- Al3InSc2N6 (space group Pm, no. 6): DFT (PBEsol) formation energy -1.22 eV/atom
- Sr2BaLi3P3 (space group R32, no. 155): DFT (r2SCAN) formation energy -1.06 eV/atom
- SnZnCdSe4 (space group I-4, no. 82): PET-MAD-S 1.6 (machine-learned potential) formation energy -0.64 eV/atom
- CrWVTa3 (space group Imm2, no. 44): hybrid DFT (HSE06) formation energy 0.15 eV/atom
- HfHgCuNaSSe3 (space group P1, no. 1): DFT (r2SCAN) formation energy -0.86 eV/atom
- MoTa5 (space group Cmmm, no. 65): hybrid DFT (HSE06) formation energy -0.06 eV/atom
- TaCaN2 (space group R-3m, no. 166): r²SCAN+D3(BJ) formation energy -1.51 eV/atom; vs experiment: formation enthalpy -643.7 kJ/mol, or -1.668 eV/atom (powder, high-temperature oxide melt drop solution calorimetry)
- Hf2TiZrO8 (space group C222, no. 21): DFT (PBEsol) formation energy -3.40 eV/atom